First-principles data

| Crystal | Symmetry | System | Method | Remark | Result | measured |
|---|---|---|---|---|---|---|
| Na5VO5 | Pbcm | - | r²SCAN | - | hole Frohlich coupling 21.0; mean longitudinal polar phonon 48 meV | - |
| YNiF5 | C2/c | - | r2SCAN+U | without LO-TO splitting | top optical phonon 563 cm-1 | - |
| ordered Ba0.2Sr0.8S | Immm | - | r2SCAN+rVV10 | - | rms displacement at 298 K (Ba, a) 0.093 Å; rms displacement at 298 K (Ba, b) 0.085 Å; rms displacement at 298 K (Ba, c) 0.093 Å; rms displacement at 298 K (Sr, a) 0.091 Å; rms displacement at 298 K (Sr, b) 0.095 Å; rms displacement at 298 K (Sr, c) 0.091 Å | - |
| InAlSb2 | R3m | - | r2SCAN+rVV10 | - | highest mode slope 6.5 cm-1/GPa; highest mode Gruneisen parameter 1.07; least Gruneisen parameter of modes from 50 cm-1 0.8; bulk modulus 51 GPa | - |
| LiAuF4 | C2/c | - | r²SCAN | - | energy above hull 0.0 meV/atom; cohesive energy 3.34 eV/atom; density 6.05 g/cm³; formation energy with spin-orbit coupling -1.937 eV/atom | - |
| GaRhS3 | Pnma | - | r2SCAN + SOC | - | undoped Seebeck coefficient with scattering by density of states (900 K) 318 μV/K | - |
| VTe2 | C2/m | - | r2SCAN+rVV10 | - | rms displacement along one axis at 298 K (V) 0.117 Å; rms displacement along one axis at 298 K (Te) 0.099 Å | - |
| Y3Ga5TiO14 | P321 | electron transport | HSE06 + SOC | - | highest power factor over relaxation time (300 K) 11 ×10¹⁰ W/(m K² s); highest power factor over relaxation time (600 K) 14 ×10¹⁰ W/(m K² s); highest power factor over relaxation time (900 K) 15 ×10¹⁰ W/(m K² s) | - |
| Sc2SbSe | Pmmn | - | r²SCAN | - | phonon energy below which half of the resistivity at 77 K lies 19 meV | - |
| ordered Cd0.5Zn0.5Se | P-4m2 | - | r2SCAN + SOC | - | undoped conductivity over relaxation time (a, 900 K) 0.0023 ×10¹⁸ per Ω m s; undoped conductivity over relaxation time (c, 900 K) 0.0021 ×10¹⁸ per Ω m s | - |
| Ba7Bi4O | C2/m | - | r2SCAN + SOC | The undoped crystal's own electrons and holes change the coefficient by 10 μV/K or more up to 10¹⁸ per cm³ at 600 K and up to 10¹⁹ at 900 K, and the second set's often at heavier doping and lower temperature too. Those values, of which some even have their sign reversed, hang on the gap, and on giving electrons and holes the same relaxation time. r2SCAN usually makes a gap too narrow. HSE06 gives these bands a gap of 1.09 eV | undoped conductivity over relaxation time (best conducting, 600 K) 0.0016 ×10¹⁸ per Ω m s; undoped conductivity over relaxation time (best conducting, 900 K) 0.048 ×10¹⁸ per Ω m s; undoped conductivity over relaxation time (second, 600 K) 0.00074 ×10¹⁸ per Ω m s; undoped conductivity over relaxation time (second, 900 K) 0.023 ×10¹⁸ per Ω m s; undoped conductivity over relaxation time (third, 600 K) 0.00063 ×10¹⁸ per Ω m s; undoped conductivity over relaxation time (third, 900 K) 0.021 ×10¹⁸ per Ω m s | - |
| monoclinic lanthanum orthovanadate | - | - | r²SCAN | - | mean linear thermal expansion at 300 K 8.2 ppm/K; mean linear thermal expansion from 300 to 1000 K 9.2 ppm/K; fully quasi harmonic thermal expansion at 300 K 8.5 ppm/K; mean Gruneisen parameter at 300 K 1.12; thermal pressure at 300 K 2.5 MPa/K; zero point swelling 0.58 % of volume | linear thermal expansion coefficient = 9.74 10⁻⁶/K (303 to 1173 K, high-temperature powder XRD) |